Calculated properties

| compound | space group | case | functional | remark | result | observed |
|---|---|---|---|---|---|---|
| Fe4Ir2GaGe | P-4m2, #115 | - | PBEsol | - | average volume per atom 12.5 Å³ per atom | - |
| YFe2Ge2 | I4/mmm, #139 | - | PET-OMat-S (machine-learned potential) | doubtful: it relaxed to a cell whose proportions differ from the given one's by over 8% | average volume per atom 16.2 Å³ per atom | - |
| ordered Mg0.25Cd0.5Hg0.25S | I-42m, #121 | +1.6% axial strain in the [100] direction | revTPSS | - | hole conductivity effective mass (directional harmonic mean) 0.429 mₑ; median optical transition energy 5.645 eV | - |
| CIN | Pmmn, #59 | - | SevenNet-l3i5+D3(BJ) (machine-learned potential) | doubtful: it relaxed to a cell whose proportions differ from the given one's by over 8%; without LO-TO splitting | top zone-centre optical mode 2169 cm⁻¹ | CIN (R3m): highest zone-centre phonon = 2172 cm⁻¹ (78 K, Raman) |
| SbSe2 | C2/m, #12 | +1% equibiaxial strain in (001) | r2SCAN+D3(BJ) | - | hole conductivity effective mass (directional harmonic mean) 0.236 mₑ; elastic strain energy 1.533 meV/atom; direction-averaged in-plane stress σ_ip (positive for tension) 0.892 GPa | - |
| PbCdSn2S4 | P2/m, #10 | - | PBEsol | - | enthalpy of formation -0.47 eV per atom | - |
| TaReGe | P-62m, #189 | - | HSE06 | - | enthalpy of formation -0.27 eV per atom | - |
| Tl2Ni3Se4 | Fmmm | - | BEEF-vdW | - | enthalpy of formation -0.32 eV per atom | - |
| Mn5Zn | Cmmm, #65 | - | PBEsol | - | minimum optical phonon frequency ω_min at the Γ point (imaginary modes negative) 173.4 cm⁻¹ | - |
| CsVCl3 | P6_3/mmc, #194 | - | PBEsol | - | enthalpy of formation -1.60 eV per atom | - |
| Co2PtNi4 | Imm2, #44 | - | SevenNet-l3i5 (machine-learned potential) | without LO-TO splitting | top zone-centre optical mode 300 cm⁻¹ | - |
| CuC2N3 | Cmcm | +2.4% shear strain between [001] and [100] | rev-vdW-DF2 | - | median optical transition energy 5.020 eV; elastic strain energy 0.004 meV/atom; τ_shear 0.006 GPa | - |
| L12 NbCo3 | Pm-3m, #221 | +1.6% axial strain in the [001] direction | PET-MAD-S 1.6 (machine-learned potential) | - | average volume per atom 11.8 Å³ per atom | - |
| CoAl3 | P6_3/mmc, #194 | - | MEAM (force field) | - | average volume per atom 14.5 Å³ per atom | - |
| LaYBi2 | P4/mmm, #123 | - | PBEsol | without LO-TO splitting | top zone-centre optical mode 139 cm⁻¹ | - |
| HfCoNiSi2 | Cccm, #66 | (001) biaxial strain, ε_∥ = +2.4%, ε_⊥ = 0 | r2SCAN | - | mean nearest-neighbor separation 2.386 Å; minimum first-shell coordination distance d_min of Ni 2.283 Å; maximum distance from Ni to its first-shell neighbors 2.283 Å | - |